DFT results

| Crystal | Symmetry | Case | observed | Theory | Remark | Valence band maximum below the vacuum level [eV] |
|---|---|---|---|---|---|---|
| 2H-SnS₂ | - | ultrathin sheet, layer number N = 1 | SnS2 (P-3m1): ionisation energy = 6.44 eV (single crystal, 300 K, slight surface contamination, possible band bending, XPS) | DFT (LDA) | - | 6.81 |
| Ga8Se7S | - | sheet | - | HSE06@PBE | doubtful | 6.38 |
| PbGeSe2 | - | sheet | - | DFT-PBEsol | doubtful | 4.92 |
| monoclinic InGa₂Se₂S | Cm | ultrathin sheet, layer number N = 1 | - | r2SCAN+rVV10 | - | 6.19 |
| CsNaCl2 | R-3m | (11-20) surface, 6.7 Å film | - | HSE06@PBE | - | 6.49 |
| Zn6SeTe5 | C2 | (100) surface, 19.1 Å film | - | HSE06@PBE | - | 5.68 |
| Sn4SeS3 | Pm | sheet, 2 layers | - | DFT-PBE | doubtful | 4.08 |
| SnO | Pnma | sheet, 1 layer | SnO (P4/nmm): ionisation energy = 4.65 eV (film, p-type, measured in air, photoelectron spectroscopy in air) | optB88-vdW | - | 5.57 |
| tetragonal SrTiO₃(100) surface | I4/mcm | thickness t = 11.1 Å | SrTiO3 (cubic perovskite, Pm-3m): ionisation energy = 7.5 eV ((001) face, photoelectron spectroscopy) | DFT-PBE | - | 6.17 |
| trigonal HgCdSTe(11-20) surface | P3m1 | thickness t = 6.5 Å | - | DFT-PBEsol | - | 5.49 |
| monoclinic SnPtS₄ | P2/m | ultrathin sheet, layer number N = 1 | - | DFT (LDA) | - | 6.24 |
| InGa₃Se₄ | - | Zn_In in a sheet, 1/4 substitution | - | DFT-HSE06 | doubtful | 6.00 |